First-principles data

MACE-MPA-0 (machine-learned potential) run on hexagonal InN, (112̄0) plane strained biaxially by -1.5% (remark: without LO-TO splitting) finished: highest Γ-point phonon frequency = 558 cm^-1 [experimental value: InN (F-43m): highest zone-centre phonon 457 cm⁻¹ (film, Raman scattering)]
PBEsol run on Hf₂ZrMoN₄ [No. 10] finished: calculated density = 11.22 g/cc, mean nearest-neighbour (NN) spacing = 2.212 Å, unit-cell parameter a = 5.444 Å, unit cell dimension b = 3.170 Å, c lattice constant = 5.469 Å, β angle of the conventional unit cell = 109.8 °
PBEsol+D3(BJ) run on GaAl₂BN₄ [No. 187] (remark: doubtful: it includes the strain energy of another functional's geometry) finished: formation enthalpy = -0.3 eV per atom
PBEsol+SOC run on PbSiCl₆ [No. 149] finished: average electron effective mass = 2.21 mₑ
rigid-ion Morse (force field) run on low cristobalite (SiO₂) finished: mean atomic volume = 13 Å³ per atom [experimental value: volume 14.11 Å³/atom (10 K, diffraction)]
SevenNet-l3i5 (machine-learned potential) run on TaNb₂CN₂ [No. 8] finished: formation enthalpy = -0.8 eV per atom
MACE-MPA-0 (machine-learned potential) run on Ca2ZrHfO6 [P4mm] (remark: without LO-TO splitting) finished: highest Γ-point phonon frequency = 782 cm^-1
PBE run on NaCuO [No. 139], -4.5% (100) biaxial strain, out-of-plane dimension fixed finished: mean nearest-neighbour (NN) spacing = 1.981 Å, smallest first-neighbour distance of copper = 1.832 Å, maximum distance from Cu to its first-shell neighbors = 1.835 Å
GW (G₀W₀@PBEsol) run on BAlN₂ [No. 115], (001) plane strained biaxially by -0.5% finished: computed direct band gap = 4.565 eV
EAM (force field) run on Co₃Ag [No. 47], (001) plane strained biaxially by -1.5% finished: strain energy per atom = 3.294 meV atom⁻¹, mean in-plane stress (negative in compression) = -2.713 GPa
PBEsol+U run on ordered PbS₀.₅Se₀.₅ [No. 156] finished: average electron effective mass = 0.27 mₑ
LDA run on BiSbSTe₂ [No. 160] (remark: doubtful: the gap is so narrow that the bands may be inverted) finished: average electron effective mass = 0.48 mₑ
GFN1-xTB (tight binding) run on wurtzite AlAs [No. 186], (0001) plane strained biaxially by -1.5% finished: mean atomic volume = 21 Å³ per atom [experimental value: unstrained AlAs (F-43m): volume 22.67 Å³/atom (diffraction)]
HSE06 run on PtZrTiS₆, atomically thin sheet finished: EA = 4.9 eV
r2SCAN+SOC run on HfTe₂I₂, atomically thin sheet finished: EA = 4.1 eV
LDA run on CdIn₂SnSb₄ [No. 8], (001) plane strained biaxially by +1.5% (remark: doubtful) finished: density of states N(E) averaged over approximately E_F ± 0.2 eV = 0.061 states/eV per atom
rev-vdW-DF2 run on NiVN₂Br₂ [No. 187], in the unit cell of FeVN₂Br₂ finished: mean nearest-neighbour (NN) spacing = 2.087 Å, average distance from the Ni site to its 6 nearest neighbors = 2.513 Å
PBEsol run on MgCdZn₂O₄ [No. 6] finished: bulk modulus B_0 = 126 GPa
PET-OMat-S (machine-learned potential) run on CoNiB₂ [No. 31] finished: bulk modulus B_0 = 276 GPa
r²SCAN run on YMg₂ Laves phase finished: mean atomic volume = 26 Å³ per atom [experimental value: volume 25.47 Å³/atom (diffraction)]
r²SCAN run on PbMgSeTe [No. 160] finished: minimum optical phonon frequency ω_min at the Γ point (imaginary modes negative) = 57.25 cm^-1
PBE0@PBE run on Li₂AgAlN₂ [No. 31], under 3 GPa pressure finished: computed direct band gap = 2.091 eV
BLYP run on K₂TlScBr₆ [No. 225], in the unit cell of K₂TlGaBr₆ finished: computed direct band gap = 2.417 eV
PBE run on LaAlTa₂S₈ [No. 5] finished: mean atomic volume = 23 Å³ per atom